formula & symmetry & case & functional & result & lab value \\
\hline
columbite NiNb2O6 & - & - & a learned potential, harmonic, on a structure that the potential relaxed and DFT didn't & minimum optical mode frequency at Γ from a machine-learning force field (MLFF, imaginary modes negative) 79 cm^-1; ω_max(Γ) (MLIP, no LO-TO splitting) 890 cm^-1; lowest phonon frequency at cell-doubling wavevectors from a machine-learning potential (negative if imaginary) 45 cm^-1; frequency of the most unstable phonon mode with a machine-learned interatomic potential (negative, or 0 if all modes are stable) 0 cm^-1; upper limit of the phonon spectrum predicted by an ML potential 896 cm^-1; ⟨ω_ph⟩ (ML potential) 388 cm^-1 & highest zone-centre phonon = 882 cm⁻¹ (columbite, orthorhombic, powder, 300 K, micro-Raman) \\
monoclinic Ca2LaTaO6 & Pc, no. 7 & - & a learned potential, harmonic, on a structure that the potential relaxed and DFT didn't & minimum optical mode frequency at Γ from a machine-learning force field (MLFF, imaginary modes negative) 73 cm^-1; ω_max(Γ) (MLIP, no LO-TO splitting) 765 cm^-1; lowest phonon frequency at cell-doubling wavevectors from a machine-learning potential (negative if imaginary) 57 cm^-1; frequency of the most unstable phonon mode with a machine-learned interatomic potential (negative, or 0 if all modes are stable) 0 cm^-1; upper limit of the phonon spectrum predicted by an ML potential 770 cm^-1; ⟨ω_ph⟩ (ML potential) 323 cm^-1 & - \\
tetragonal CaBe5N4 & I-4, no. 82 & - & a learned potential, harmonic, on a structure that the potential relaxed and DFT didn't & minimum optical mode frequency at Γ from a machine-learning force field (MLFF, imaginary modes negative) 203 cm^-1; ω_max(Γ) (MLIP, no LO-TO splitting) 952 cm^-1; lowest phonon frequency at cell-doubling wavevectors from a machine-learning potential (negative if imaginary) 155 cm^-1; frequency of the most unstable phonon mode with a machine-learned interatomic potential (negative, or 0 if all modes are stable) 0 cm^-1; upper limit of the phonon spectrum predicted by an ML potential 1068 cm^-1; ⟨ω_ph⟩ (ML potential) 571 cm^-1 & - \\
AgVF6 & C2/m & - & a learned potential, harmonic, on a structure that the potential relaxed and DFT didn't & minimum optical mode frequency at Γ from a machine-learning force field (MLFF, imaginary modes negative) -21 cm^-1; ω_max(Γ) (MLIP, no LO-TO splitting) 680 cm^-1; lowest phonon frequency at cell-doubling wavevectors from a machine-learning potential (negative if imaginary) -19 cm^-1; frequency of the most unstable phonon mode with a machine-learned interatomic potential (negative, or 0 if all modes are stable) -26 cm^-1; upper limit of the phonon spectrum predicted by an ML potential 781 cm^-1 & - \\
orthorhombic NaSn2I5 & Cmcm, no. 63 & - & a learned potential, harmonic, on a structure that the potential relaxed and DFT didn't & minimum optical mode frequency at Γ from a machine-learning force field (MLFF, imaginary modes negative) 15 cm^-1; ω_max(Γ) (MLIP, no LO-TO splitting) 145 cm^-1; lowest phonon frequency at cell-doubling wavevectors from a machine-learning potential (negative if imaginary) 9 cm^-1; frequency of the most unstable phonon mode with a machine-learned interatomic potential (negative, or 0 if all modes are stable) 0 cm^-1; upper limit of the phonon spectrum predicted by an ML potential 164 cm^-1; ⟨ω_ph⟩ (ML potential) 72 cm^-1 & - \\
orthorhombic Lu7Pd6 & Pmm2, no. 25 & - & a learned potential, harmonic, on a structure that the potential relaxed and DFT didn't & minimum optical mode frequency at Γ from a machine-learning force field (MLFF, imaginary modes negative) 4 cm^-1; ω_max(Γ) (MLIP, no LO-TO splitting) 143 cm^-1; lowest phonon frequency at cell-doubling wavevectors from a machine-learning potential (negative if imaginary) -5 cm^-1; upper limit of the phonon spectrum predicted by an ML potential 143 cm^-1 & - \\
orthorhombic W9TeO30 & Pmma, no. 51 & - & a learned potential, harmonic, on a structure that the potential relaxed and DFT didn't & minimum optical mode frequency at Γ from a machine-learning force field (MLFF, imaginary modes negative) -257 cm^-1; ω_max(Γ) (MLIP, no LO-TO splitting) 1099 cm^-1; lowest phonon frequency at cell-doubling wavevectors from a machine-learning potential (negative if imaginary) -257 cm^-1; frequency of the most unstable phonon mode with a machine-learned interatomic potential (negative, or 0 if all modes are stable) -257 cm^-1; upper limit of the phonon spectrum predicted by an ML potential 1100 cm^-1 & - \\
orthorhombic CaHf3N4 & Cmmm, no. 65 & - & a learned potential, harmonic, on a structure that the potential relaxed and DFT didn't & minimum optical mode frequency at Γ from a machine-learning force field (MLFF, imaginary modes negative) 119 cm^-1; ω_max(Γ) (MLIP, no LO-TO splitting) 629 cm^-1; lowest phonon frequency at cell-doubling wavevectors from a machine-learning potential (negative if imaginary) 92 cm^-1; frequency of the most unstable phonon mode with a machine-learned interatomic potential (negative, or 0 if all modes are stable) 0 cm^-1; upper limit of the phonon spectrum predicted by an ML potential 629 cm^-1; ⟨ω_ph⟩ (ML potential) 341 cm^-1 & - \\
tetragonal BaSrInO3Cl & P4/nmm, no. 129 & - & a learned potential, harmonic, on a structure that the potential relaxed and DFT didn't & minimum optical mode frequency at Γ from a machine-learning force field (MLFF, imaginary modes negative) 47 cm^-1; ω_max(Γ) (MLIP, no LO-TO splitting) 608 cm^-1; lowest phonon frequency at cell-doubling wavevectors from a machine-learning potential (negative if imaginary) 24 cm^-1; frequency of the most unstable phonon mode with a machine-learned interatomic potential (negative, or 0 if all modes are stable) 0 cm^-1; upper limit of the phonon spectrum predicted by an ML potential 702 cm^-1; ⟨ω_ph⟩ (ML potential) 235 cm^-1 & - \\
monoclinic CaBe8N6 & C2/m, no. 12 & - & a learned potential, harmonic, on a structure that the potential relaxed and DFT didn't & minimum optical mode frequency at Γ from a machine-learning force field (MLFF, imaginary modes negative) 158 cm^-1; ω_max(Γ) (MLIP, no LO-TO splitting) 1079 cm^-1; lowest phonon frequency at cell-doubling wavevectors from a machine-learning potential (negative if imaginary) 102 cm^-1; frequency of the most unstable phonon mode with a machine-learned interatomic potential (negative, or 0 if all modes are stable) 0 cm^-1; upper limit of the phonon spectrum predicted by an ML potential 1134 cm^-1; ⟨ω_ph⟩ (ML potential) 588 cm^-1 & - \\
tetragonal La32CTe23 & I-4, no. 82 & element: C & a learned potential, harmonic, on a structure that the potential relaxed and DFT didn't & minimum optical mode frequency at Γ from a machine-learning force field (MLFF, imaginary modes negative) 41 cm^-1; ω_max(Γ) (MLIP, no LO-TO splitting) 313 cm^-1; lowest phonon frequency at cell-doubling wavevectors from a machine-learning potential (negative if imaginary) 27 cm^-1; frequency of the most unstable phonon mode with a machine-learned interatomic potential (negative, or 0 if all modes are stable) 0 cm^-1; upper limit of the phonon spectrum predicted by an ML potential 313 cm^-1; ⟨ω_ph⟩ (ML potential) 109 cm^-1 & - \\
orthorhombic Hf2B2O7 & Pnma, no. 62 & - & a learned potential, harmonic, on a structure that the potential relaxed and DFT didn't & minimum optical mode frequency at Γ from a machine-learning force field (MLFF, imaginary modes negative) 82 cm^-1; ω_max(Γ) (MLIP, no LO-TO splitting) 1143 cm^-1; lowest phonon frequency at cell-doubling wavevectors from a machine-learning potential (negative if imaginary) 52 cm^-1; frequency of the most unstable phonon mode with a machine-learned interatomic potential (negative, or 0 if all modes are stable) 0 cm^-1; upper limit of the phonon spectrum predicted by an ML potential 1226 cm^-1; ⟨ω_ph⟩ (ML potential) 530 cm^-1 & - \\
Ag15CuNbP15N32 & I-4 & element: Cu & a learned potential, harmonic, on a structure that the potential relaxed and DFT didn't & minimum optical mode frequency at Γ from a machine-learning force field (MLFF, imaginary modes negative) 76 cm^-1; ω_max(Γ) (MLIP, no LO-TO splitting) 1139 cm^-1; lowest phonon frequency at cell-doubling wavevectors from a machine-learning potential (negative if imaginary) 55 cm^-1; frequency of the most unstable phonon mode with a machine-learned interatomic potential (negative, or 0 if all modes are stable) 0 cm^-1; upper limit of the phonon spectrum predicted by an ML potential 1183 cm^-1; ⟨ω_ph⟩ (ML potential) 476 cm^-1 & - \\